First-principles data

Ag2In2SeSTe2 (C2) was studied in HSE06, where its average volume per atom equals 30.2 Å^3/atom.

Within PET-OMat-S (machine-learned potential), wolframite-type InVO4 ((100) biaxial strain, ε = +0.75%) is found to have an average volume per atom of 11.6 Å^3/atom. In experiments on unstrained InVO4 (Cmcm), the volume is 13.53 Å³/atom (diffraction).